Simulation summary

PdPt2TeS4Se in No. 1; rVV10; density of states within about 0.4 eV of the Fermi level 0.333 states/eV per atom; shear modulus (Hill average) 30.94 GPa; Young's modulus (Hill average) 78.05 GPa; highest zone-centre vibration of the computed cell 299.2 cm⁻¹; energy of mixing from Pt3TeS4Se and Pd3TeS4Se in the R3 structure 3.198 meV/atom; Poisson's ratio (Hill average) 0.261
SrAgBi in No. 187; PET-OMat-S (machine-learned potential) (remark: without LO-TO splitting); highest zone-center phonon 132 cm⁻¹
Rb2TiCl4Br2 in No. 139, +0.8% biaxial strain parallel to (001); SCAN0; calculated band gap 4.04 eV
L12 Ni3Fe; HSE12s; magnetic moment 1.54 μB per atom; vs expt.: saturation moment per atom = 1.22 μB (single crystal, 300 K, atomically ordered, volume magnetization)
Pt3Al in No. 221, uniaxial strain ∥ [111]: -2.25%; MACE-MPA-0 (machine-learned potential); lowest optical phonon at the zone centre (negative if imaginary) 90.18 cm⁻¹
FrNa2AsSe4 in No. 121; DFT-LDA; formation energy -0.68 eV per atom
LuGaNb2O8 in No. 8; r2SCAN meta-GGA; static dielectric constant 19.4
rock-salt scandium mononitride, -1.5% biaxial strain parallel to (110); PET-OMat-S (machine-learned potential); volume 11.3 Å³ per atom; vs expt.: unstrained ScN (Fm-3m): volume = 10.94 Å³/atom (diffraction)
B19 TiPd; r²SCAN+rVV10; density of states within about 0.2 eV of the Fermi level 1.045 states/eV per atom; mean Fermi velocity 3.225 10⁵ m/s
Ag2CdGeTe3Se in No. 8; MACE-MPA-0 (machine-learned potential); formation energy -0.24 eV per atom
NaGaO2 in I-42d; DFT (PBEsol); calculated smallest direct gap 2.753 eV
Hf2SnSSe5 in No. 156; PET-OMAD-S+D3(BJ) (machine-learned potential); volume 22.7 Å³ per atom
ordered In0.25Ga0.25Al0.5N in No. 38; r2SCAN meta-GGA (remark: without LO-TO splitting); highest zone-center phonon 736 cm⁻¹
Ba2Cu2MnO2Se2 in No. 139; DFT-LDA (remark: doubtful: it includes the strain energy of another functional's geometry); formation energy -1.49 eV per atom
InAlPAs in R3m, at 3 GPa; PBEsol on HSE06 bands with spin–orbit coupling; electron mobility at 300 K (mean over directions) 400.4 cm²/(V s); electron mobility at 300 K (in the basal plane) 355.7 cm²/(V s); electron mobility at 300 K (along c) 489.6 cm²/(V s); hole mobility at 300 K (mean over directions) 213.2 cm²/(V s); hole mobility at 300 K (in the basal plane) 266.7 cm²/(V s); hole mobility at 300 K (along c) 106.1 cm²/(V s)
ordered AgAlSe0.5S1.5 in No. 5; SevenNet-0+D3(BJ) (machine-learned potential); volume 21.6 Å³ per atom
ordered MgS0.5Se0.5 in No. 115, same cell size and shape as Pt2SSe; r2SCAN meta-GGA; mean distance to the nearest neighbour 2.360 Å; mean distance from the Mg site to its 4 nearest neighbours 2.381 Å
CaAg2Ge2 in No. 139, under uniaxial strain of +2% in the [110] direction, other dimensions fixed; PET-MAD-S 1.6 (machine-learned potential); energy relative to the unstrained cell 2.364 meV/atom; uniaxial stress, positive in tension 1.804 GPa
GaAl2As3 in No. 21, same cell size and shape as GaAl2P3; DSH; calculated smallest direct gap 2.001 eV
Y2CuZn in P4/mmm; DFT (PBEsol); elastic Debye temperature 291.3 K
NiAs-type magnesium telluride in No. 194, +1.5% biaxial strain parallel to (11-20); AM05; volume 26.4 Å³ per atom; vs expt.: unstrained MgTe (P63mc): volume = 32.42 Å³/atom (diffraction)
TiSiC2 in No. 186, -3% biaxial strain parallel to (10-10); HSE06 hybrid DFT; calculated smallest direct gap 1.654 eV
RuNiGaSi in No. 47; HSE06 hybrid DFT; lowest optical phonon at the zone centre (negative if imaginary) 114.3 cm⁻¹
Cu3Au-type MnNi3; rSCAN; calculated band gap 0.00 eV; vs expt.: band gap = 0 eV (ordered fcc, metallic, no gap)
rock-salt indium monotelluride, uniaxial strain ∥ [111]: -3%; r2SCAN meta-GGA; volume 29.9 Å³ per atom; vs expt.: unstrained InTe (Fm-3m): volume = 29.22 Å³/atom (diffraction)
BaCd2O3 in No. 71; DFT-LDA; bulk modulus 119 GPa
Mg2CuInSe4 in No. 8; MACE-MPA-0 (machine-learned potential); shear modulus (Hill average) 16.64 GPa; Young's modulus (Hill average) 44.55 GPa; Poisson's ratio (Hill average) 0.339; longitudinal speed of sound in a polycrystal 3.986 km/s; transverse speed of sound in a polycrystal 1.968 km/s; elastic Debye temperature 221.4 K
ordered ZnSnAs1.5Sb0.5 in No. 5; DFT (PBEsol) (remark: without LO-TO splitting); highest zone-center phonon 235 cm⁻¹
Ca2MgSe3 in Immm; DFT (PBEsol); density 3.997 g/cm³; mean distance to the nearest neighbour 2.818 Å; lattice constant a 4.043 Å; lattice constant b 5.782 Å; lattice constant c 12.13 Å; mean distance from the Se site to its 6 nearest neighbours 2.871 Å
HfPbO4 in No. 119; r2SCAN meta-GGA; formation energy -2.38 eV per atom
Rb2PbCd2Se4 in No. 12; PET-MAD-S 1.6 (machine-learned potential); lowest optical phonon at the zone centre (negative if imaginary) 32.82 cm⁻¹
ordered ZnSn0.5Si0.5O3 in No. 146; r2SCAN meta-GGA; calculated band gap 3.12 eV